## scandium(III) selenide in No. 70
DFT-HSE06 results
calculated widest gap near the Fermi level: 1.477 eV
calculated gap between filled and empty levels: 1.477 eV
observed: band gap = 2.13 eV

## K3 Se1 Ta1 Te3 in No. 160, Sn-for-Ta substitution, substitution level 1/4
DFT-r2SCAN results
calculated widest gap near the Fermi level: 1.747 eV
calculated gap between filled and empty levels: 0.000 eV

## Cd1 S4 Te2 Zn5 in No. 156
r2SCAN+SOC results
calculated widest gap near the Fermi level: 0.370 eV
calculated gap between filled and empty levels: 0.370 eV

## CuBS2 in I-42d
DFT-HSE06 results
calculated widest gap near the Fermi level: 2.763 eV
calculated gap between filled and empty levels: 2.763 eV
observed: band gap = 3.61 eV (powder, UV-Vis diffuse reflectance)

## Ba2Ta2O7 in C2/m
DFT-HSE06 results
calculated widest gap near the Fermi level: 5.727 eV
calculated gap between filled and empty levels: 5.727 eV

## lithium niobate-type magnesium titanate, Bi-for-Ti substitution, substitution level 1/8
B3PW91 results
remark: doubtful
calculated widest gap near the Fermi level: 1.671 eV
observed: undoped MgTiO3 (R-3): band gap = 3.7 eV (298 K)

## copper(I) tetracyanoborate in No. 215, Ga-for-Cu substitution, substitution level 1/4
DFT-HSE06 results
calculated widest gap near the Fermi level: 3.458 eV
calculated gap between filled and empty levels: 0.241 eV
net spin moment of the cell: 2 μB
largest spin moment on one atom: 0.147 μB

## ordered Hg0.4Zn0.6Se0.8Te0.2 in No. 8
DFT-HSE06 results
calculated widest gap near the Fermi level: 0.671 eV
calculated gap between filled and empty levels: 0.671 eV

## Ga1 In2 N6 Sc3 in No. 164
r2SCAN+D3(BJ) results
calculated widest gap near the Fermi level: 1.017 eV
calculated gap between filled and empty levels: 1.017 eV

## ordered Sn0.4Ge0.2Si0.4 in No. 1, P-for-Sn substitution (site 2 of 4), substitution level 1/12
DFT-HSE06 results
calculated widest gap near the Fermi level: 0.473 eV
calculated gap between filled and empty levels: 0.000 eV

## γ-magnesium orthogermanate, Cd-for-Ge substitution, substitution level 1/8
DFT-HSE06 results
calculated widest gap near the Fermi level: 3.976 eV
calculated gap between filled and empty levels: 0.750 eV
net spin moment of the cell: 2 μB
largest spin moment on one atom: 0.338 μB
observed: Mg2GeO4 (spinel, Fd-3m): optical gap = 5.1 eV (film, spectroscopic ellipsometry)

## Ag1 Cu2 P1 S4 in No. 31, Co-for-P substitution, substitution level 1/4
ωB97X results
remark: doubtful
calculated widest gap near the Fermi level: 4.963 eV

## ordered Cd0.875Hg0.125S0.5Se0.5 in No. 1, neutral Se vacancy (site 2 of 4), 32-atom supercell
DFT-HSE06 results
calculated widest gap near the Fermi level: 1.752 eV
calculated gap between filled and empty levels: 1.752 eV

## ordered HfS0.5Se1.5 in No. 156
DFT-HSE06 results
calculated widest gap near the Fermi level: 1.143 eV
calculated gap between filled and empty levels: 1.143 eV
observed: HfS0.5Se1.5 (alloy, P-3m1): band gap = 1.35 eV (300 K, optical absorption edge)

## ordered Mg0.5Cd0.5Se0.75Te0.25 in No. 8, neutral Se vacancy (next to 3 Cd and 1 Mg), 32-atom supercell
DFT-HSE06 results
calculated widest gap near the Fermi level: 2.116 eV
calculated gap between filled and empty levels: 2.116 eV

## C1 La1 O1 in No. 12, As-for-C substitution, substitution level 1/8
DFT (LDA) results
remark: doubtful: the moment doesn't fit the electron count, so bands are partly filled on this k-mesh
calculated widest gap near the Fermi level: 1.384 eV
calculated gap between filled and empty levels: 0.000 eV

## CdInSbSe in R3m, Ga substituting for Cd, 1 in 7
mBEEF results
calculated widest gap near the Fermi level: 0.245 eV
calculated gap between filled and empty levels: 0.000 eV

## perovskite YGaO3 in No. 62, Ti-for-Y substitution, substitution level 1/8
r2SCAN+rVV10 results
remark: doubtful
calculated widest gap near the Fermi level: 3.104 eV

## La2 Nb1 O5 in No. 87, neutral F at an interstitial site, 32-atom supercell
DFT-PBEsol results
remark: doubtful
calculated widest gap near the Fermi level: 0.643 eV

## vanadium monoselenide in No. 63, Cu-for-vanadium substitution, substitution level 1/16
DFT-HSE06 results
remark: doubtful: the moment doesn't fit the electron count, so bands are partly filled on this k-mesh
calculated widest gap near the Fermi level: 2.059 eV
calculated gap between filled and empty levels: 0.000 eV
net spin moment of the cell: 2.252 μB
largest spin moment on one atom: 2.560 μB

## As1 Cs1 H2 in No. 8
DFT-HSE06 results
calculated widest gap near the Fermi level: 2.699 eV
calculated gap between filled and empty levels: 2.699 eV

## Ge3Si11 in Cm
DFT-HSE06 results
calculated widest gap near the Fermi level: 1.131 eV
calculated gap between filled and empty levels: 1.131 eV

## As1 Cl3 Zn3 in No. 6, Sn-for-As substitution, substitution level 1/4
DFT (LDA) results
calculated widest gap near the Fermi level: 0.587 eV
calculated gap between filled and empty levels: 0.000 eV

## FrMnCl3 in P63/mmc, Bi substituting for Mn, 1 in 6
DFT-HSE06 results
calculated widest gap near the Fermi level: 2.218 eV
calculated gap between filled and empty levels: 1.950 eV
net spin moment of the cell: 24 μB
largest spin moment on one atom: 4.563 μB